crystal; symmetry; method; remark; enthalpy of formation [eV atom⁻¹]; experiment
scheelite strontium tungstate; -; r2SCAN+rVV10; -; -2.92; formation enthalpy = -1639 kJ/mol, or -2.832 eV/atom (298 K, Barin's thermochemical tables)
CuZn2AlS4; I-4; HSE06; -; -0.98; -
Zn5S2SeTe2; Cm; r2SCAN+rVV10; -; -0.75; -
ZrAgAl; I4mm; r²SCAN; -; -0.29; -
BaSrCa₂P₂O; I4mm; PBEsol; -; -1.73; -
B₄PAsSb₂; Pmm2; LDA; -; 0.16; -
YGaCO; R-3m; r²SCAN; -; -1.56; -
Nb₂OsNiSn₂; I-42d; r²SCAN; -; -0.30; -
CaGaAlS₄; P4/nbm; r²SCAN; -; -1.48; -
LiTlRuH₆; P312; PBEsol; -; -0.03; -
NaSbS2; R3m; RPA@r2SCAN; -; -0.77; -
Au₂Ag₃; C2/m; SOGGA; -; -0.05; -
Rh2SbAsSe2; P21; r²SCAN; -; -0.63; -
Y2NBi; P4/nmm; TM; -; -1.37; -
Mg₂Sb₂O₇; C2/m; HSE06; -; -1.84; -
Ir3PtAl4; P4/mmm; LDA; doubtful: it includes the strain energy of another functional's geometry; -1.00; -